Q: What does r2SCAN give for WMo2N6 (Pm)?
A: The E_f is -0.38 eV per atom.

Task: estimate the r2SCAN result for BaMgSn2Se6 (Pnma) (nonmagnetic calculation).
Answer: E_f -1.01 eV per atom

Task: estimate the r²SCAN+U result for MgCo2O3 (P4/mmm).
Answer: E_f -1.84 eV per atom

Q: What does r2SCAN give for Hf5Fe2Cu (Cmcm)?
A: The E_f is -0.03 eV per atom.

Q: What does r2SCAN give for PtTi4N3 (P-6m2)?
A: The E_f is -1.62 eV per atom.

Task: estimate the r2SCAN result for InRhF6 (R-3).
Answer: E_f -2.30 eV per atom

Q: What does r2SCAN give for Sc2In (P63/mmc)?
A: The E_f is -0.48 eV per atom.

Task: estimate the HSE06 result for copper(II) aluminate (CuAl2O4) (I41/amd).
Answer: E_f -2.43 eV per atom
In experiments on CuAl2O4 (Fd-3m), the formation enthalpy is -1824 kJ/mol (powder, DSC of the reaction with CO).

Task: estimate the r2SCAN result for Be2Al6O11 (P21).
Answer: E_f -3.20 eV per atom

Task: estimate the r²SCAN+rVV10 result for Mg3Sb2As4 (R-3m).
Answer: E_f -0.32 eV per atom

Task: estimate the r2SCAN result for La7B (P-31m).
Answer: E_f -0.08 eV per atom

Task: estimate the r²SCAN+rVV10 result for Rb2GeO2S (C2/c).
Answer: E_f -1.70 eV per atom

Q: What does r²SCAN+U give for Li9Al13Cr6O30 (P2/m)?
A: The E_f is -2.80 eV per atom.

Q: What does r²SCAN+rVV10 give for SnGe2Sb (C2/m)?
A: The E_f is 0.04 eV per atom.

Task: estimate the r²SCAN+rVV10 result for YAl3S6 (Pbca).
Answer: E_f -1.52 eV per atom

Q: What does r2SCAN give for CaRuSb2Te6 (Pmn21)?
A: The E_f is -0.48 eV per atom.

Q: What does r2SCAN give for MoIr (I41/amd) (nonmagnetic calculation)?
A: The E_f is -0.18 eV per atom.

Task: estimate the r2SCAN result for tetragonal zirconium oxide sulfide (P4/nmm).
Answer: E_f -2.77 eV per atom

Q: What does r2SCAN give for Zn3ZrO5 (Pc)?
A: The E_f is -2.17 eV per atom.

Task: estimate the r²SCAN+rVV10 result for HfCO4 (I41/amd).
Answer: E_f -2.53 eV per atom

Task: estimate the r2SCAN result for SrLaMo (I4/mmm).
Answer: E_f 0.10 eV per atom

Task: estimate the r2SCAN result for Ti4CrMnInSb (Pmm2).
Answer: E_f -0.22 eV per atom

Q: What does r²SCAN+rVV10 give for BaInNb2N5 (Pna21)?
A: The E_f is -0.96 eV per atom.

Q: What does r²SCAN+rVV10 give for ZrOSe (Pnma)?
A: The E_f is -2.65 eV per atom.

Task: estimate the r²SCAN+U result for NiIrSbO6 (P42nm).
Answer: E_f -1.30 eV per atom

Task: estimate the r2SCAN result for Ti4Mn4N (P4/mmm).
Answer: E_f -0.49 eV per atom

Task: estimate the r2SCAN result for Mg3IrO5 (C2/m).
Answer: E_f -2.17 eV per atom

Task: estimate the r²SCAN+rVV10 result for LaHfSbO5 (P42mc) (no spin).
Answer: E_f -3.08 eV per atom

Q: What does r²SCAN+rVV10 give for PrScCdH7 (C2/m) (nonmagnetic calculation)?
A: The E_f is -0.41 eV per atom.

Q: What does r2SCAN give for Ba2MoTcO6 (I4/mmm)?
A: The E_f is -2.53 eV per atom.

Task: estimate the r²SCAN+U result for NiGaO3 (P-1).
Answer: E_f -1.53 eV per atom

Q: What does r²SCAN+rVV10 give for Ti2Ni4P3 (Pm)?
A: The E_f is -0.94 eV per atom.